formula & space group & case & functional & remark & result & experiment \\
\hline
Ta$_2$O$_5$ (tantalum pentoxide) & Pmmn & F$_{\mathrm{O}}$ (site 2 of 3), 10% F doping & HSEsol & - & computed largest spacing between adjacent energy levels near the Fermi level 2.389 eV; computed ε(lowest unoccupied) − ε(highest occupied) 0.000 eV & undoped Ta2O5 (phase not stated): band gap = 3.85 eV (crystalline) \\
tungsten molybdenum selenide (WMo$_2$Se$_6$) & Cm & As$_{\mathrm{Se}}$ (site 4 of 6), 1 in every 18 substituted & PBE+D3(BJ) & - & computed largest spacing between adjacent energy levels near the Fermi level 0.633 eV; computed ε(lowest unoccupied) − ε(highest occupied) 0.000 eV & - \\
Mg$_3$Cd$_3$S$_3$Te$_2$Se & P31m & Se$_{\mathrm{Te}}$ (q = 0), 36 atoms per supercell & revPBE+D3(BJ) & - & computed largest spacing between adjacent energy levels near the Fermi level 1.152 eV; computed ε(lowest unoccupied) − ε(highest occupied) 1.152 eV & - \\
SiO2 & P1 & neutral O interstitial, 24-atom cell & HSE06@PBE & - & computed largest spacing between adjacent energy levels near the Fermi level 7.127 eV; computed ε(lowest unoccupied) − ε(highest occupied) 7.127 eV & undoped SiO2 (phase not stated): band gap = 8.8 eV (approximate value) \\
luzonite AlGa3As4 & P-43m & neutral Ga-on-Al antisite, 64-atom cell & HSE06@PBE & - & computed largest spacing between adjacent energy levels near the Fermi level 1.572 eV; computed ε(lowest unoccupied) − ε(highest occupied) 1.572 eV & Ga0.75Al0.25As (alloy, F-43m): band gap = 1.81 eV (film, 300 K, direct, reflectivity) \\
chalcopyrite beryllium silicon nitride & - & V$_{\mathrm{Si}}$ (q = 0), 32 atoms per supercell & HSE06@PBE & - & computed largest spacing between adjacent energy levels near the Fermi level 4.772 eV; computed ε(lowest unoccupied) − ε(highest occupied) 4.772 eV & - \\
HfZrO$_4$ (HZO) & P2$_1$ & - & PBE0@PBE & - & computed largest spacing between adjacent energy levels near the Fermi level 6.394 eV; computed ε(lowest unoccupied) − ε(highest occupied) 6.394 eV & - \\
rutile germanium dioxide & P4$_2$/mnm & O$_{\mathrm{i}}$ (q = 0), biaxially strained by -0.5% in the (001) plane, cell of 24 atoms & HSE06@PBE & - & computed largest spacing between adjacent energy levels near the Fermi level 3.527 eV; computed ε(lowest unoccupied) − ε(highest occupied) 3.527 eV & undoped GeO2 (rutile, P42/mnm): band gap = 4.6 eV (single crystal, spectroscopic ellipsometry) \\
gallium yttrium nitride (GaY$_2$N$_3$) & P3m1 & Y$_{\mathrm{Ga}}$ (q = 0) (site 2 of 2), 36 atoms per supercell & HSE06@PBE & - & computed largest spacing between adjacent energy levels near the Fermi level 1.929 eV; computed ε(lowest unoccupied) − ε(highest occupied) 1.929 eV & - \\
GeSi$_2$ & C2/m & Ga$_{\mathrm{Ge}}$, 12.5% Ga doping & DFT (PBE) & - & computed largest spacing between adjacent energy levels near the Fermi level 0.374 eV; computed ε(lowest unoccupied) − ε(highest occupied) 0.000 eV & - \\
W$_2$SSe$_3$ & P3m1 & Br$_{\mathrm{S}}$, 1 in every 4 substituted & HSE06 hybrid DFT & - & computed largest spacing between adjacent energy levels near the Fermi level 0.666 eV; computed ε(lowest unoccupied) − ε(highest occupied) 0.000 eV; net magnetic moment of the simulation cell (spin only) 1 Bohr magnetons; largest single-site spin moment (m$_{max}$) 0.299 Bohr magnetons & - \\
scandium lead tantalum oxide (ScPb$_2$TaO$_6$) & Pmm2 & Sn$_{\mathrm{Pb}}$, 1 in every 8 substituted & HSE03 & - & computed largest spacing between adjacent energy levels near the Fermi level 3.089 eV; computed ε(lowest unoccupied) − ε(highest occupied) 3.089 eV & - \\
SiSe$_2$ (silicon diselenide) & Ibam & B$_{\mathrm{Si}}$, 8.33% B doping & PBE+D3 & doubtful: the moment doesn't fit the electron count, so bands are partly filled on this k-mesh & computed largest spacing between adjacent energy levels near the Fermi level 1.279 eV; computed ε(lowest unoccupied) − ε(highest occupied) 0.000 eV & undoped SiSe2 (phase not stated): band gap = 2.4 eV \\
indium gallium selenide (InGaSe$_2$) & P$\bar{6}$m2 & V$_{\mathrm{Se}}$ (q = 0) (next to 3 Ga), 32 atoms per supercell & DFT-LDA & - & computed largest spacing between adjacent energy levels near the Fermi level 0.253 eV; computed ε(lowest unoccupied) − ε(highest occupied) 0.226 eV & - \\
Ba3In2O5F2 & I4/mmm & Pb substituting for In, 1 in 4 & B3LYP & - & computed largest spacing between adjacent energy levels near the Fermi level 0.458 eV; computed ε(lowest unoccupied) − ε(highest occupied) 0.000 eV & - \\
monoclinic ZrO2 & P21/c & Si substituting for Zr, 1 in 8 & HSE06@PBE & - & computed largest spacing between adjacent energy levels near the Fermi level 5.826 eV; computed ε(lowest unoccupied) − ε(highest occupied) 5.826 eV & undoped ZrO2 (P21/c): band gap = 5.5 eV \\